Q: What does hybrid DFT (HSE06) give for the (11-20) face of trigonal Y3Sb2Se (No. 164) (8.5 Å film)?
A: The calculated energy band gap is 0.0 eV.

Q: What does DFT (r2SCAN) give for trigonal Cd4Zn4S3Se5 (No. 156)?
A: The lattice parameter a is 4.084 angstrom and the lattice parameter c is 27.08 angstrom.

Task: estimate the BLYP result for B2 VRu.
Answer: density of states N(E) averaged over approximately EF ± 0.2 eV 1.739 states/eV per atom and mean carrier speed at the Fermi energy 2.988 10⁵ m/s

Task: estimate the DFT (r2SCAN) result for the (110) face of tetragonal WMo2Co2 (No. 107) (8.8 Å film) (remark: doubtful: it includes the strain energy of another functional's geometry).
Answer: γ_surf 2.9 J/m²

Task: estimate the DFT (r2SCAN) result for Te substituting for As (site 2 of 2) in Ga7P3As4 (R3) (1 in 8).
Answer: lattice parameter a 10.53 angstrom, lattice parameter c 9.737 angstrom, average of the 4 shortest interatomic distances from the doping site 2.689 angstrom and relative variation of the volume per atom 3.026 %

Task: estimate the DFT-PBEsol result for orthorhombic Pb3ZnSSe3 (No. 38).
Answer: incompressibility 41 GPa

Task: estimate the DFT-PBEsol result for a tin atom occupying a vanadium lattice site in A15 V3Ir (No. 223) (1 in 24).
Answer: density of states N(E) averaged over approximately EF ± 0.4 eV 0.825 states/eV per atom

Task: estimate the DFT-PBEsol result for the (11-20) surface of Al4P3As (P3m1) (7.8 Å film).
Answer: ionisation energy 5.8 eV

Q: What does hybrid DFT (HSE06) give for the (010) face of monoclinic Sc6GeS5 (No. 12) (5.5 Å film) (remark: doubtful: it includes the strain energy of another functional's geometry)?
A: The γ_surf is 1.0 J/m².

Q: What does DFT (r2SCAN) give for the (100) face of orthorhombic Au2SnBi (No. 59) (4.4 Å film)?
A: The γ_surf is 0.5 J/m².

Task: estimate the PET-OMat-S (machine-learned potential) result for orthorhombic IrNi6Ag5 (No. 71).
Answer: elastic-constant Debye temperature TD 300.0 K

Q: What does DFT (LDA) give for a sheet of Sn2S3 (P21/m) (1 layer)?
A: The ionisation energy is 5.8 eV.
In experiments on Sn2S3 (Pnma), the ionisation energy is 4.66 eV (single crystal, XPS valence band edge and secondary electron cutoff).

Q: What does hybrid DFT (HSE06) give for Sb substituting for Y in YSi2 (P6/mmm) (1 in 8)?
A: The density of states N(E) averaged over approximately EF ± 0.4 eV is 0.457 states/eV per atom.

Q: What does HISS give for a sheet of Sr2CaI6 (C2/m) (1 layer)?
A: The calculated lowest direct band-gap energy E_dir is 5.704 eV.

Q: What does DFT-PBEsol give for a silver atom occupying a manganese lattice site (site 2 of 3) in rhombohedral Mn3WO6 (No. 146) (1 in 12)?
A: The total magnetization of the cell is 16 Bohr magnetons and the maximum spin magnetic moment on a single atom is 4.042 Bohr magnetons.

Q: What does mBEEF give for cubic Hf2Rh6C (No. 225)?
A: The density of states N(E) averaged over approximately EF ± 0.4 eV is 0.518 states/eV per atom.